DFT results

compound; symmetry; method; result; expt.
TaMgF6; P-1, triclinic; DFT (r2SCAN); "magnitude of m_s(Ta) with SOC 0.39 μ_B; net spin moment with SOC 0.97 μB per formula unit"; -
Cs5GeP3; Pnma, orthorhombic; r2SCAN+rVV10; volume 36.3 Å3/atom; volume 37.21 Å³/atom (diffraction)
NiLaN3; C2/m, monoclinic; DFT (r2SCAN); "electron effective mass m_e* along the b direction 1.0 m0; c-axis electron effective mass 1.1 m0; effective electron mass along a* 14 m0"; -
As2TeSe2; C2/m; r2SCAN+rVV10; "nearest-neighbour bond length d(As–Se) 2.42 Å; nearest-neighbour bond length d(As–Te) 2.69 Å"; -
CrAcO4Br; C2/m, monoclinic; r2SCAN shifted to the HSE06 gap; "refractive index for 589 nm light polarised parallel to the b-axis 2.07; index of refraction at 589 nm for light polarized 3° from the c-axis 2.20; n (λ = 589 nm, E nearly ⊥ bc) 2.26"; -
Au2Ag3Y2; Cmmm, orthorhombic; DFT (r2SCAN); "4d-projected electron count per Y site in the occupied bands 2.1; centroid of the occupied Y 4d PDOS (E_F = 0) -2.85 eV; 4d-projected electron count per Ag site in the occupied bands 9.8; centroid of the occupied Ag 4d PDOS (E_F = 0) -4.94 eV; 5d-projected electron count per Au site in the occupied bands 9.6; centroid of the occupied Au 5d PDOS (E_F = 0) -5.33 eV"; -
Hf4C2Sb; Cmcm, orthorhombic; DFT (r2SCAN); "electric field gradient V_zz at C -0.64 ×10²¹ V/m²; EFG asymmetry (C) 0.00; electric field gradient V_zz at Sb -11.7 ×10²¹ V/m²; EFG asymmetry (Sb) 0.47; absolute value of eQV_zz/h at the antimony nucleus 153 MHz; Sb NQR frequency ν_NQR (highest line) 44.1 MHz"; -
Ga3ZnAg4Sr2; P-4m2, tetragonal; DFT (r2SCAN); "hyperbolic bandwidth 0.00 eV; average interband contribution to Im(ε) in the 800–2500 nm range 36"; -
MgTi; Cmme; DFT (r2SCAN); "absolute value of eQV_zz/h at the titanium nucleus 3.69 MHz; Ti NQR frequency ν_NQR (highest line) 0.789 MHz"; -
PtCo2Zr; P4/mmm, tetragonal; DFT (r2SCAN); "saturation magnetic polarisation J_s 0.37 T; spin polarization at E_F -88 %"; -
Cu4MgAs2; P42/mnm, tetragonal; DFT (r2SCAN); "unscreened Drude plasma energy 3.22 eV; minimum unscreened plasma energy over polarizations 2.61 eV; energy of the lowest plasmon mode 16.74 eV; solar absorptance α_s (opaque) 50 %; visible light transmittance of a 10 nm film 16 %; hyperbolic bandwidth 0.00 eV"; -
PdCs3Cl5; P4/mbm, tetragonal; hybrid DFT (HSE06); calculated E_g 3.47 eV; -
Sr2CaMg2; P4/mbm; DFT (r2SCAN); "volume-normalised absorption cross-section of a small spherical particle in water over 400–700 nm 79 μm²/μm³; volume-normalised absorption cross-section of a small spherical particle in water over 700–1350 nm 3.8 μm²/μm³"; -
Ba2BO3Cl; P-3m1, trigonal; DFT (r2SCAN); "absolute value of eQV_zz/h at the oxygen nucleus 3.07 MHz; O NQR frequency ν_NQR (highest line) 0.838 MHz; electric field gradient V_zz at Cl 0.00 ×10²¹ V/m²"; -
Ca2Zn7Al; P-4m2; DFT (r2SCAN); "3d-projected electron count per Zn site in the occupied bands 10; centroid of the occupied Zn 3d PDOS (E_F = 0) -7.47 eV; 3p-projected electron count per Al site in the occupied bands 3.4; centroid of the occupied Al 3p PDOS (E_F = 0) -2.71 eV"; -
Au2Pd5Mg; I4/mmm, tetragonal; DFT (r2SCAN); "nearest-neighbour bond length d(Mg–Pd) 2.80 Å; nearest-neighbour bond length d(Pd–Au) 2.80 Å; shortest Pd–Pd distance 2.80 Å"; -